Computed values

cesium silver bismuth bromide (space group Fm-3m); PBEsol; G_H 9.59 GPa; polycrystalline Young's modulus (Hill) 25.72 GPa; single-crystal elastic constant C11 46.04 GPa; single-crystal elastic constant C12 17.28 GPa; single-crystal elastic constant C44 7.28 GPa; vs experimental value: Young's modulus = 22.6 GPa, C11 = 44.5 GPa (by inelastic x-ray scattering, on a single crystal), C12 = 17.6 GPa (by inelastic x-ray scattering, on a single crystal), C44 = 10.1 GPa (single crystal, 293 K, Brillouin light scattering)
Zr2Ni (space group I4/mcm), +2.4% uniaxial strain along [100]; r²SCAN; DOS near E_F (about ±0.2 eV) 0.953 states/eV per atom; strain energy per atom 1.839 meV/atom; stress along the uniaxial loading direction (positive for tension) 1.278 GPa
Ca2TeS (space group P4/mmm); PBEsol; hole conductivity effective mass (directional harmonic mean) 0.330 m₀; G_H 30.99 GPa; polycrystalline Young's modulus (Hill) 76.43 GPa; maximum zone-centre vibrational frequency of the computational cell 239.8 cm^-1; E_mix (ref. CaS and CaTe, both Fm-3m) 115.5 meV/atom; ν_H 0.233
lithium metal (space group Im-3m); AM05; K_0 13 GPa; vs experimental value: bulk modulus = 11.6 GPa (bcc, 298 K)
AlB2N3 (space group I-4m2); PBE; Debye temperature from elastic constants 1368 K
cubic lithium antimonide, shear strain of +3.6% between the [001] and [110] directions; PBEsol; hole conductivity effective mass (directional harmonic mean) 0.280 m₀; strain energy per atom 3.507 meV/atom; tangential stress 1.816 GPa
NiAs-type NiTe (space group P63/mmc); LDA; minimum optical phonon frequency ω_min at the Γ point (imaginary modes negative) 104.9 cm^-1
Hf2TiC3 (hafnium titanium carbide) (space group P-3m1); SevenNet-0 (machine-learned potential); E_form -0.9 eV/atom
K5Na3S4 (potassium sodium sulfide) (space group P-43m); LDA; electron band mass 0.32 m₀
trigonal dititanium carbide (space group R-3m); r²SCAN; ab-plane ρ × λ 10.10 10⁻¹⁶ Ω m²; ρ_0λ along c 19.69 10⁻¹⁶ Ω m²
Na (space group Im-3m), +1% biaxial strain in the (110) plane, other dimensions held; vdW-DF2; DOS near E_F (about ±0.2 eV) 0.427 states/eV per atom; Fermi-surface average of v_F 11.48 10⁵ m/s; ħω_p (directional average) 6.216 eV; orientation-averaged ρλ product 13.97 10⁻¹⁶ Ω m²; strain energy per atom 0.461 meV/atom; mean biaxial stress (tension positive) 0.202 GPa; vs experimental value: unstrained Na (Im-3m): plasma energy = 5.7 eV (by fitting optical data)
niobium arsenide (space group P-6m2); PBEsol (remark: without LO-TO splitting); top zone-centre optical mode 267 cm^-1; vs experimental value: NbAs (non-centrosymmetric body-centred tetragonal (NbAs type), I41md): highest zone-centre phonon = 268.2 cm⁻¹ (single crystal, 300 K, polarized micro-Raman)
GaAlO3 (gallium aluminum oxide) (space group R3m); rev-vdW-DF2; atomic volume 10 A^3/atom
Cs2NiF6 (space group Fm-3m); PBEsol (remark: without LO-TO splitting); top zone-centre optical mode 627 cm^-1
pyrite-type osmium diselenide; PBEsol; a 5.943 Å; ρ_calc 11.02 g cm⁻³; mean nearest-neighbour distance 2.469 Å; vs experimental value: a = 5.945 Å (pyrite type)
tetragonal cesium superoxide; r²SCAN; theoretical E_gap 0.0 eV
GaAl2P2As (space group I-4m2); BLYP+D3; electron band mass 0.19 m₀
lead(II) sulfide (space group F-43m); LDA; E_form -0.3 eV/atom; vs experimental value: PbS (Fm-3m): formation enthalpy = -100.4 kJ/mol, or -0.5203 eV/atom (298 K)
hexagonal diamond silicon (space group P6_3/mmc), [11-20] axis strained uniaxially by +1.6%; GFN1-xTB (tight binding); strain energy per atom 2.181 meV/atom; stress along the uniaxial loading direction (positive for tension) 1.967 GPa
W3Ni (space group Pm-3m); PBE; E_form 0.2 eV/atom
vacancy-ordered double perovskite cesium tin(IV) chloride; PBEsol; E_form -1.6 eV/atom
YAlN2 (yttrium aluminum nitride) (space group P3m1), ε_biax = +3% in the (0001) plane, all other strains zero; MACE-MPA-0+D3(BJ) (machine-learned potential); strain energy per atom 20.49 meV/atom; mean biaxial stress (tension positive) 7.106 GPa
TaVC2 (space group P-3m1), on the lattice of MoVC2; PBEsol; ab-plane ρ × λ 6.897 10⁻¹⁶ Ω m²; ρ_0λ along c 9.131 10⁻¹⁶ Ω m²
zinc-blende BeS (space group F-43m), at 9 GPa; PBEsol (remark: without LO-TO splitting); top zone-centre optical mode 645 cm^-1
beryllium (space group P6_3/mmc); PBE; DOS near E_F (about ±0.2 eV) 0.060 states/eV per atom; G_H 157.2 GPa; polycrystalline Young's modulus (Hill) 332.2 GPa; single-crystal elastic constant C11 316.1 GPa; single-crystal elastic constant C12 31.99 GPa; single-crystal elastic constant C13 13.16 GPa; vs experimental value: shear modulus = 141 GPa, Young's modulus = 300 GPa (hcp), C11 = 292.3 GPa (hcp, single crystal), C12 = 26.7 GPa (hcp, single crystal), C13 = 14 GPa (hcp, single crystal, 298 K)
cubic perovskite HgCsF3, under an applied pressure of 2.5 GPa; PBEsol (remark: without LO-TO splitting); top zone-centre optical mode 393 cm^-1
zinc-blende AlAs (space group F-43m), -0.8% biaxial strain in the (111) plane; GFN1-xTB (tight binding); strain energy per atom 1.216 meV/atom; mean biaxial stress (tension positive) -1.109 GPa
Mo2CAl (space group P-6m2); PBEsol; minimum optical phonon frequency ω_min at the Γ point (imaginary modes negative) 184.6 cm^-1; phonon-limited basal-plane resistivity at room temperature 18.80 micro-ohm cm; phonon-limited electrical resistivity ρ_c at room temperature 88.20 micro-ohm cm; dimensionless electron–phonon coupling λ_el-ph 0.486; 300 K electron mean free path 4.674 nm
rock-salt barium telluride, ε_biax = +2% in the (110) plane, all other strains zero; mBJ; hole conductivity effective mass (directional harmonic mean) 0.499 m₀
Sc2InN3 (scandium indium nitride) (space group I4/mmm), [001] axis strained uniaxially by +2.4%; PBEsol; transverse acoustic velocity v_T in polycrystalline form 4.690 km/s; Debye temperature from elastic constants 679.2 K
cubic Laves phase yttrium dialuminide; LDA; DOS near E_F (about ±0.2 eV) 0.603 states/eV per atom
Li-Mg compound Li5Mg3 (space group Cmmm); MEAM (force field); atomic volume 20 A^3/atom